{"formula": "PbSiO4", "sg": "P-421m", "xc": "evGW@r²SCAN", "calculated minimum direct energy gap [eV]": 1.415}
{"formula": "rhombohedral AlB3As4", "sg": "R3m", "case": "at 4 GPa", "xc": "HLE17", "calculated minimum direct energy gap [eV]": 1.173}
{"formula": "monoclinic Ca4PSbBr2", "sg": "P2/m", "case": "lattice parameters set to Ca4PAsBr2 values", "xc": "DFT-HSE06", "calculated minimum direct energy gap [eV]": 1.382}
{"formula": "BeZn2STe2", "sg": "P63mc", "case": "+3% biaxial strain in the (11-20) plane, other dimensions held", "xc": "DFT-HSE06", "calculated minimum direct energy gap [eV]": 1.217, "ΔE vs. the undeformed cell [meV/atom]": 18.00, "average in-plane normal stress (+ tensile, − compressive) [GPa]": 3.797}
{"formula": "trigonal RbSrSbCl6", "sg": "P312", "case": "lattice parameters set to RbCaSbCl6 values", "xc": "DFT-HSE06", "calculated minimum direct energy gap [eV]": 4.449}
{"formula": "rhombohedral RbYSTe", "sg": "R3m", "xc": "DFT-HSE06", "calculated minimum direct energy gap [eV]": 2.906, "hole effective mass m_h* harmonically averaged over directions [m0]": 0.424}
{"formula": "trigonal Cd2Ga2S5", "sg": "P-3m1", "case": "lattice parameters set to Mg2Ga2S5 values", "xc": "rVV10", "calculated minimum direct energy gap [eV]": 0.380}
{"formula": "trigonal SrPbMg2O2S2", "sg": "P3m1", "xc": "DFT (LDA)", "calculated minimum direct energy gap [eV]": 2.873}
{"formula": "ottemannite Sn2S3", "sg": "Pnma", "case": "-1% biaxial strain in the (001) plane", "xc": "rVV10", "calculated minimum direct energy gap [eV]": 0.566}
{"formula": "tetragonal Ga2AlNAs2", "sg": "I-4m2", "case": "at 10 GPa", "xc": "HSE12s", "calculated minimum direct energy gap [eV]": 0.938}
{"formula": "monoclinic Mg4S2SeTe", "sg": "Cm", "xc": "DFT-HSE06", "calculated minimum direct energy gap [eV]": 1.827, "hole effective mass m_h* harmonically averaged over directions [m0]": 0.429}
{"formula": "rhombohedral TlSbF6 (thallium hexafluoroantimonate)", "sg": "R-3m", "case": "sheared by +1.5% between the [1-100] and [11-20] axes", "xc": "DFT-PBEsol", "calculated minimum direct energy gap [eV]": 4.574}
{"formula": "trigonal Al2WO6", "sg": "P-31m", "case": "-3.6% (0001) biaxial strain", "xc": "DD-r²SCANH", "calculated minimum direct energy gap [eV]": 5.172}
{"formula": "SiS2", "sg": "Pnnm", "xc": "DFT-PBEsol", "calculated minimum direct energy gap [eV]": 0.870}
{"formula": "zinc-blende InSb", "sg": "F-43m", "experimental value": "band gap 0.24 eV (zinc blende)", "xc": "DFT-HSE06", "calculated minimum direct energy gap [eV]": 0.334}
{"formula": "orthorhombic MgScAlS4", "sg": "Imma", "xc": "DFT (LDA)", "calculated minimum direct energy gap [eV]": 0.905}